crystal & space group & case & method & remark & result & experiment \\
\hline
NScTi2 & R-3m, rhombohedral & - & r2SCAN & - & incompressibility 124 GPa & - \\
Rb4NaInLi2Te4 & I-42m & - & r2SCAN & - & atomic volume 36.8 A^3/atom & - \\
IrNdP & I41md, tetragonal & - & PBEsol+SOC & - & density of electronic states g(E) within roughly 0.2 eV on either side of the Fermi level 1.994 states/eV per atom; maximum atom-resolved spin moment 2.898 μ_B; maximum absolute local orbital moment 1.974 μ_B & - \\
Al3O2Y6 & I4/mmm, tetragonal & - & SevenNet-l3i5 (machine-learned potential) & - & atomic volume 23.7 A^3/atom & - \\
Hf5NiPtTi & Pmm2, orthorhombic & - & optB86b-vdW & doubtful: it includes the strain energy of another functional's geometry & heat of formation -0.31 eV per atom & - \\
AlNZr3 & Cmcm, orthorhombic & -0.8% biaxial strain in the (010) plane & r2SCAN & - & atomic volume 17.3 A^3/atom & - \\
TlFeSe2 & C2/m & -3% uniaxial strain along [010] & PBEsol & not the ground state; doubtful & atomic volume 22.7 A^3/atom & unstrained TlFeSe2 (C2/m): volume 25.75 Å³/atom (diffraction) \\
GeMg2O4 & C2/m, monoclinic & - & PBEsol & - & frequency of the lowest Γ-point optical mode (negative values denote imaginary frequencies) 104.6 cm⁻¹; mean high-frequency relative permittivity 3.608; photon energy at which the absorption coefficient reaches 10 μm⁻¹ 4.580 eV; reflectivity at 589 nm 10.82 %; index of refraction at 589 nm 1.980; extinction coefficient at 589 nm 0.000 & GeMg2O4 (spinel, Fd-3m): refractive index 1.768 (at 589 nm) \\
Nb3W4Mo & I4/mmm & I4/mmm order with 42% unlike pairs & SCAN+rVV10 & - & density of electronic states g(E) within roughly 0.4 eV on either side of the Fermi level 0.503 states/eV per atom & - \\
ScGaN2 & Cm & - & r2SCAN & - & density ρ 5.620 g/cm3; average nearest-neighbour interatomic distance 2.118 Å; unit-cell edge length a 13.44 Å; b-axis lattice constant 3.119 Å; c 6.204 Å; conventional-cell β 103.4 degrees & - \\
As2C2O6S2 & C2/c, monoclinic & at 6 GPa & r²SCAN+D3(BJ) & - & density ρ 3.542 g/cm3; average nearest-neighbour interatomic distance 1.486 Å; average first-shell bond length around the As site 1.920 Å & - \\
Ag2KSe2Tl & P-3m1, trigonal & - & GAM & without LO-TO splitting & highest Γ-point phonon frequency 117 cm⁻¹ & - \\
Cd4SSe2Te & Cm, monoclinic & - & PBEsol & doubtful: it relaxed to a cell whose proportions differ from the given one's by over 8% & atomic volume 28.7 A^3/atom & - \\
Ag3InSn2 & P6/mmm, hexagonal & - & MACE-MPA-0 (machine-learned potential) & - & Voigt–Reuss–Hill shear modulus 9.83 GPa; E_Hill 27.56 GPa; second-order elastic constant C11 72.62 GPa; second-order elastic constant C12 39.41 GPa; second-order elastic constant C13 36.81 GPa; second-order elastic constant C33 53.83 GPa & - \\
AsBGaP & R3m, rhombohedral & -1.2% biaxial strain in the (0001) plane & r2SCAN & - & frequency of the lowest Γ-point optical mode (negative values denote imaginary frequencies) 106.9 cm⁻¹ & - \\
MgLuCu2 & Cmcm & - & HSE06 & - & density of electronic states g(E) within roughly 0.2 eV on either side of the Fermi level 0.438 states/eV per atom; E − E(Fm-3m) 43.99 meV/atom & - \\
O8Sb2Sr3 & R-3m, rhombohedral & -2% biaxial strain in the (0001) plane & r2SCAN & - & atomic volume 15.4 A^3/atom & - \\
NdNi4Sn & Cmmm & - & SevenNet-l3i5 (machine-learned potential) & - & incompressibility 128 GPa & - \\
NbV2W9 & Immm, orthorhombic & +5.4% shear strain between [010] and [001] & r2SCAN & - & density of electronic states g(E) within roughly 0.4 eV on either side of the Fermi level 0.428 states/eV per atom; strain energy Es 16.22 meV/atom; shear stress τ 6.129 GPa & - \\
As3GaIn5Sb3 & Pmm2, orthorhombic & +1.2% uniaxial strain along [100] & HSE06 & - & computed minimum direct band gap 0.175 eV & - \\
Au4Cu4Ru & I4/mmm, tetragonal & - & r2SCAN & - & density of electronic states g(E) within roughly 0.2 eV on either side of the Fermi level 0.564 states/eV per atom; spin polarization near EF -46.26 %; maximum atom-resolved spin moment 1.331 μ_B & - \\
Si5Sn & C222, orthorhombic & on the lattice of GeSi5 & mBEEF & - & computed electronic band gap 0.55 eV & - \\
Ba6Mn2N6O & R-3 & - & r2SCAN & - & density of electronic states g(E) within roughly 0.4 eV on either side of the Fermi level 0.283 states/eV per atom; spin polarization near EF 93.09 %; maximum atom-resolved spin moment 0.575 μ_B & - \\
BaCu2SnS4 & I222 & at 2 GPa & PBEsol & - & atomic volume 21.9 A^3/atom & - \\